Calculated properties

| crystal | symmetry | case | method | remark | result | experimental value |
|---|---|---|---|---|---|---|
| Cu2CdSnSSe3 | Cm, #8 | - | r2SCAN+rVV10 | doubtful: the gap is so narrow that the bands may be crossed or inverted | computed minimum direct band gap 0.078 eV | - |
| LaPtAlSi2 | I4mm, #107 | - | r2SCAN+D3(BJ)-ATM | - | DOS near E_F (about ±0.2 eV) 0.322 states/eV per atom | - |
| SnGe3Si8 | P3m1, #156 | - | r2SCAN+SOC | doubtful: it includes the strain energy of another functional's geometry | ΔE_f 0.06 eV per atom | - |
| SiGeN2O | P21, #4 | - | SevenNet-0 (machine-learned potential) | - | mixing energy relative to Si2N2O and Ge2N2O in the Cmc21 structure 2.514 meV/atom | - |
| TaNi | P4/nmm, #129 | biaxially strained by +1.5% in the (001) plane, cell otherwise fixed | r2SCAN | without LO-TO splitting | maximum zone-center phonon frequency (no LO-TO splitting) 215 cm^-1 | - |
| Nb2MoCo | P4/mmm | +2.4% uniaxial strain along [001] | PBEsol | - | lowest zone-center optical phonon frequency (negative if imaginary) 111.7 cm^-1 | - |
| InGa2Al2As5 | Imm2, #44 | - | r2SCAN | - | V/N 23.9 Å^3/atom | - |
| Cs2SiH6 | Fm-3m, #225 | - | AM05 | - | ΔE_f -0.33 eV per atom | - |
| NbW4Mo | C2/m, #12 | uniaxially strained by -1.5% along [010] | WC | - | V/N 15.9 Å^3/atom | - |
| CsScSe2 | P-3m1, #164 | - | SCAN | - | computed minimum direct band gap 1.981 eV | - |
| BaSrZnF6 | Imm2, #44 | - | LDA | - | electron effective mass m* 0.53 mₑ | - |
| Ba2MgTeO6 | Fm-3m | - | M06 | - | computed minimum direct band gap 4.952 eV | - |
| Cd2Zn2SeTe3 | Pmm2, #25 | - | MS2 | doubtful: it includes the strain energy of another functional's geometry | ΔE_f -0.43 eV per atom | - |
| Cs3LaSc2S6 | Cm | - | r2SCAN+rVV10 | - | ΔE_f -2.10 eV per atom | - |
| HfNb2O4 | I41/amd, #141 | - | HISS | - | computed VBM–CBM gap 0.00 eV | - |
| HfZrMo2Si2 | Cm, #8 | - | HSE06 | - | DOS near E_F (about ±0.2 eV) 0.378 states/eV per atom | - |
| Zr3S2Se4 | P-3m1, #164 | - | optB88-vdW | - | ΔE_f -1.52 eV per atom | - |
| TaNiCo4 | F-43m, #216 | - | MACE-MPA-0 (machine-learned potential) | without LO-TO splitting | maximum zone-center phonon frequency (no LO-TO splitting) 356 cm^-1 | - |
| Mg3Zn3S2Te4 | P3m1, #156 | - | HSE06 | - | electron effective mass m* 0.24 mₑ | - |
| LaCuGa2Al | Imm2, #44 | - | optB88-vdW | - | DOS near E_F (about ±0.2 eV) 0.267 states/eV per atom | - |
| Ca2Sb2O7 | C2/m | - | AM05 | - | electron effective mass m* 0.49 mₑ | - |
| Ti4AuSnC2 | P-6m2, #187 | - | rVV10 | - | ΔE_f -0.67 eV per atom | - |
| YAgCuIn | F-43m | - | r2SCAN | - | resistivity ρ at 300 K 19.9 μΩ-cm | - |
| CuInSSe | I212121, #24 | uniaxial strain ∥ [001]: -2.25%, transverse dimensions constant | B3PW91 | - | computed minimum direct band gap 1.322 eV; ΔE vs. the undeformed cell 3.556 meV/atom; σ_uniaxial (tensile > 0) -1.330 GPa | unstrained CuInSSe (alloy, I-42d): band gap 1.2 eV |
| SbNTe | P21/c | +3% biaxial strain in the (001) plane, other dimensions held | rVV10 | - | computed minimum direct band gap 0.937 eV | - |
| TiNbNi2Zn2 | P-3m1, #164 | - | GAM | - | lowest zone-center optical phonon frequency (negative if imaginary) 76.31 cm^-1 | - |
| Rb2HfCl4Br2 | I4/mmm | - | HSE06 | - | computed VBM–CBM gap 4.87 eV | - |
| SbN2SeS | C2/m, #12 | - | PBEsol+D3(BJ) | - | ΔE_f -0.09 eV per atom | - |
| RbCoSe2 | I-4m2, #119 | - | OFR2 | doubtful: it includes the strain energy of another functional's geometry | ΔE_f -0.56 eV per atom | - |
| CdZnIn4O8 | R3m, #160 | biaxially strained by +1.6% in the (0001) plane, cell otherwise fixed | M08-SO | - | computed minimum direct band gap 4.677 eV | - |
| Hf4N4At3Br | Fmm2 | - | optB88-vdW | doubtful | direction-averaged hole mass m_h (harmonic mean) 0.573 mₑ | - |
| Mg2Ge | P4/nmm, #129 | - | WC | - | DOS near E_F (about ±0.2 eV) 0.281 states/eV per atom | - |